First-principles data

Compound, Space group, System, Functional, Remark, Highest zone-center phonon frequency [cm-1], experimental value
Ir3NiGe4, Pm, -, MACE-MPA-0 (machine-learned potential), without LO-TO splitting, 256, -
CsF3Ta, P63/mmc, -, PET-MAD-S 1.6 (machine-learned potential), without LO-TO splitting, 413, -
Co3Hf2Zr, P4/mmm, -, LDA, doubtful; without LO-TO splitting, 195, -
I4KLa, P4/mmm, -, BEEF-vdW, without LO-TO splitting, 135, -
sulfur, P3221, -, r2SCAN, without LO-TO splitting, 491, "S (Fddd): highest zone-centre phonon = 477 cm⁻¹ (the highest of the modes with A_g symmetry, below 20 K, by vibrational spectroscopy)"
CuPt-ordered GaP0.5As0.5, -, P = 0.5 GPa, LDA, without LO-TO splitting, 364, -
BePRb, P63/mmc, -, MACE-MPA-0 (machine-learned potential), without LO-TO splitting, 594, -
Co3Si5W, I-4m2, -, PET-OMat-S (machine-learned potential), without LO-TO splitting, 392, -
potassium hexaiodotellurate, R-3, -, rVV10, without LO-TO splitting, 146, -
Ag4HfSc3, P4/mmm, -, PBEsol, without LO-TO splitting, 216, -
Cr4V9, R-3m, -, PBEsol, without LO-TO splitting, 436, -
CCuNO, Cmcm, -, rVV10, without LO-TO splitting, 2071, -
potassium oxide, -, "free-standing 2D crystal, at the lattice parameters of Tl2O", optB88-vdW, without LO-TO splitting, 413, -
Ca2GaTe4, P21/m, -, PET-OMAD-S (machine-learned potential), without LO-TO splitting, 234, -
ordered SrSb1.5As0.5P, P1, -, PET-OMat-S (machine-learned potential), without LO-TO splitting, 414, -
In2B2Al3P7, R3m, -, GFN1-xTB (tight binding), without LO-TO splitting, 659, -